{"compound": "orthorhombic WMo3Te8", "space_group": "Imm2, orthorhombic", "system": "ε_biax = -0.5% in the (010) plane", "method": "rev-vdW-DF2", "longest distance from Te to its first shell of neighbours [Å]": 2.733, "strain normal to the (010) plane [%]": 0.233}
{"compound": "spinel dicobalt silicate", "system": "ε_biax = +1.5% in the (001) plane", "method": "DFT (PBE)", "magnetic moment [μB/atom]": 0.9}
{"compound": "Sc3Al2N5", "space_group": "I4/mmm", "method": "DFT (PBEsol)", "formation energy [eV/atom]": -1.7}
{"compound": "cubic barium dichloride", "observed": "volume = 32.95 Å³/atom (diffraction)", "method": "PET-MAD-S 1.6 (machine-learned potential)", "volume [Å³/atom]": 33}